Simulation summary

Calculations on Pd2GeSi in P2_1 (biaxial ε∥ = +1.5%, (100) plane) with PBEsol yield a volume per atom of 15 A^3/atom.
Calculations on C in Fd-3m (+1% biaxial strain in the (001) plane, other dimensions held) with HSE06 yield a calculated direct band gap of 6.725 eV. In the lab, unstrained C (diamond, Fd-3m) shows a smallest direct gap of 7.3 eV.
With r²SCAN, we obtain for SnPb3Se4 in P4/mmm a calculated band gap of 0.0 eV.
Calculations on a 2D sheet of CuCl with GFN1-xTB (tight binding) yield a lowest Γ-point phonon frequency excluding acoustic modes (imaginary reported as negative) of 24.77 1/cm.
With AM05, we obtain for a sheet of BiScSeTe2 (+4.8% uniaxial strain along a shortest lattice vector) a calculated direct band gap of 0.843 eV.
Calculations on FeCo2Ni in C2/m (-1.5% uniaxial strain along [010]) with PBE yield a density of states N(E) averaged over approximately EF ± 0.2 eV of 1.035 states/eV per atom, a mean carrier speed at the Fermi energy of 2.734 10⁵ m/s, a spin polarization near the Fermi level of -69.63 %, a largest local magnetic moment (spin contribution) of 2.602 μB, an elastic strain energy of 1.889 meV/atom and a uniaxial tensile stress (negative in compression) of -3.883 GPa.
Calculations on PdCo3 in Pm-3m with PBEsol yield a density of states N(E) averaged over approximately EF ± 0.2 eV of 1.154 states/eV per atom, a mean carrier speed at the Fermi energy of 2.883 10⁵ m/s, a spin polarization near the Fermi level of -75.36 % and a largest local magnetic moment (spin contribution) of 1.818 μB.
With PBEsol, we obtain for NbBiTe4 in Imma a formation energy per atom of -0.2 eV per atom.
Calculations on Ti3C2Si in P63/mmc (+3% biaxial strain in the (0001) plane) with CHGNet 0.3.0 (machine-learned potential) yield an elastic strain energy of 15.90 meV/atom and an avg. in-plane stress (+ = tension) of 6.843 GPa.
Calculations on SnSi3C4 in P-43m (biaxial ε∥ = +1%, (111) plane) with PBEsol yield a CBM effective mass of 0.59 m₀.
With PET-OMAD-S (machine-learned potential), we obtain for AlGaN2 in R3m (fixed InAlN2 cell) a GH of 91.57 GPa, a modulus of elasticity (Hill average) of 203.2 GPa, an elastic constant C11 of 231.2 GPa, an elastic constant C12 of 30.70 GPa, an elastic constant C13 of 8.45 GPa and an elastic constant C33 of 224.7 GPa.
With PBEsol, we obtain for NiPdPtRu in Pmmm (shear strain of +4.5% between the [001] and [010] directions) a density of states N(E) averaged over approximately EF ± 0.2 eV of 1.520 states/eV per atom, an elastic strain energy of 11.96 meV/atom and a shearing stress (τ) of 6.441 GPa.
Calculations on sinoite (Si2N2O) (biaxial ε∥ = -3%, (010) plane) with PBEsol yield a CBM effective mass of 0.47 m₀.
With AM05, we obtain for Sc2AlN3 in P-3m1 (+3% uniaxial strain along [1-100]) an elastic strain energy of 10.57 meV/atom and a uniaxial tensile stress (negative in compression) of 10.71 GPa.
With PBE, we obtain for MoAs in P6_3/mmc a density of states N(E) averaged over approximately EF ± 0.2 eV of 0.537 states/eV per atom and a mean carrier speed at the Fermi energy of 5.000 10⁵ m/s.
Calculations on hexagonal Gd2O3 in P-3m1 with WC yield a magnetic moment per atom of 2.8 μ_B/atom.
With PET-OMat-S (machine-learned potential), we obtain for InSc6N7 in R-3m a lowest Γ-point phonon frequency excluding acoustic modes (imaginary reported as negative) of 78.91 1/cm.
With SCAN, we obtain for TiZrGe2 in Cmmm (at 5 GPa) a density of states N(E) averaged over approximately EF ± 0.2 eV of 0.421 states/eV per atom and a mean carrier speed at the Fermi energy of 3.854 10⁵ m/s.
With LAK, we obtain for rutile-type RuO2 (remark: doubtful: it includes the strain energy of another functional's geometry) a formation energy per atom of -1.3 eV per atom. In the lab, RuO2 (P42/mnm) shows a formation enthalpy of -72.8 kcal/mol (298 K).
With r²SCAN, we obtain for CoPt2NiGe4 in Pm (+0.8% uniaxial strain along [100]) a density of states N(E) averaged over approximately EF ± 0.2 eV of 0.346 states/eV per atom, an elastic strain energy of 0.433 meV/atom and a uniaxial tensile stress (negative in compression) of 1.175 GPa.
With PBEsol, we obtain for BaSeO3 in P2_1/m an elastic Debye temperature θD of 286.8 K.
Calculations on Li3N in P6/mmm (+2% biaxial strain in the (0001) plane) with PBE (remark: doubtful) yield an εs of 12. In the lab, unstrained Li3N (P6/mmm) shows a static permittivity of 6 (along c, infrared reflectivity).
With PBE+D3(BJ), we obtain for Bi2Cd in I4/mmm (on the lattice of Bi2Pd) a density of states N(E) averaged over approximately EF ± 0.2 eV of 0.458 states/eV per atom and a mean carrier speed at the Fermi energy of 10.67 10⁵ m/s.
With PBE+D2, we obtain for Mn2PI in P-6m2 (remark: not the ground state) a volume per atom of 18 A^3/atom.